Simulation summary

Formula  Symmetry  Case  lab value  Method  Remark  Electron affinity [eV]
K2MgMnF6 (110) surface  C2/m, No. 12  6.2-Å-thick slab  -  DFT-LDA  -  2.10
Sn2CGe (11-20) surface  R3m, No. 160  3.9-Å-thick slab  -  GGA-PBEsol  -  4.09
InGaPAs (11-20) surface  R3m, No. 160  6.1-Å-thick slab  -  HSE  -  4.57
rutile-type zirconium dioxide (100) surface  P4_2/mnm, No. 136  7.4-Å-thick slab  ZrO2 (phase not stated): electron affinity 2.4 eV  GGA-PBEsol  -  3.84
Li3Sb  Fm-3m  (110) surface, 4.6 Å film  Li3Sb (hexagonal, P63/mmc): electron affinity 2.9 eV (n-type photocathode)  GGA-PBEsol  -  2.94
In3AsSb2 (100) surface  I-4m2, No. 119  9.0-Å-thick slab  -  HSE06+D3(BJ)  -  3.76
double perovskite Ba2ZnMoO6 (110) surface  -  5.8-Å-thick slab  -  GGA-PBEsol  -  2.86
PdTa2N3Br3  Cm, No. 8  freestanding sheet, 1L nanosheet  -  r2SCAN+rVV10  doubtful  5.28
TaNbAsP  Pc  (010) surface, 9.6 Å film  -  r²SCAN  -  4.13
thorium oxyselenide (100) surface  P4/nmm, No. 129  10.0-Å-thick slab  -  HSE  -  2.45
antifluorite sodium selenide (110) surface  -  14.5-Å-thick slab  -  DFT-LDA  -  2.94
zinc-blende cadmium telluride (110) surface  -  13.8-Å-thick slab  CdTe (zinc blende, F-43m): electron affinity 4.28 eV (300 K)  GGA-PBEsol  -  4.04
nickel phosphorus trisulfide  C2/m, No. 12  freestanding sheet, 1L nanosheet  -  r²SCAN  not the ground state  4.83
ordered PbS0.5Se0.5 (11-20) surface  P3m1, No. 156  4.2-Å-thick slab  -  TPSS  -  3.30
ordered Ga0.5Al0.5Sb (11-20) surface  R3m, No. 160  8.8-Å-thick slab  -  r²SCAN  -  3.99
BiSbSe2Te  R3m, No. 160  freestanding sheet, 2-layer-thick film  -  PBE+D3(BJ)  -  4.73
Re3Se4Cl  P-1, No. 2  freestanding sheet, 1L nanosheet  -  PBE+D3(BJ)  -  5.17
gamma-gallium selenide  -  freestanding sheet, 2-layer-thick film  GaSe (phase not stated): electron affinity 3.35 eV  rVV10  -  4.51
AlHfN2F (11-20) surface  P-6m2, No. 187  11.6-Å-thick slab  -  PBE0@PBE  -  2.70
ZrMoN2 (11-20) surface  P-6m2, No. 187  4.5-Å-thick slab  -  r²SCAN  -  3.36
InGaO3 (0001) surface  R-3, No. 148  18.6-Å-thick slab  -  DFT-LDA  -  4.61
ε-GaTe  P-6m2  sheet, 3 layers  -  r2SCAN+D3(BJ)  -  3.91
zinc-blende indium phosphide (110) surface  -  12.5-Å-thick slab  electron affinity 4.4 eV ((110) face, derived from the photoelectric threshold)  HSE06@PBE  -  3.83
Cd2ZnCl6  C2/m, No. 12  freestanding sheet, 1L nanosheet  -  PBE+D3(BJ)  -  3.86
orthorhombic barium chloride (001) surface  -  18.7-Å-thick slab  -  rev-vdW-DF2  -  1.89
w-BN  P63mc  (10-10) surface, 11.0 Å film  BN (cubic, F-43m): electron affinity -0.3 eV  MS2  -  2.28
bismuth selenoiodide (010) surface  Pnma, No. 62  6.3-Å-thick slab  BiSeI (Pnma): electron affinity 4.1 eV (film, UPS ionisation energy minus the measured optical gap)  PBE+D3(BJ)  -  4.06
GST (010) surface  Cm, No. 8  6.0-Å-thick slab  -  r²SCAN  -  3.72
copper indium telluride (110) surface  I-42d, No. 122  8.7-Å-thick slab  -  GGA-PBEsol  -  3.94
CdGa4As4S (11-20) surface  R3m, No. 160  4.0-Å-thick slab  -  DFT-LDA  -  3.71
chalcopyrite magnesium silicon arsenide (110) surface  I-42d, No. 122  12.6-Å-thick slab  -  WC  -  4.20
SnSi2Ge3  Imm2  (010) surface, 18.2 Å film, hydrogen-capped  -  GGA-PBEsol  -  3.72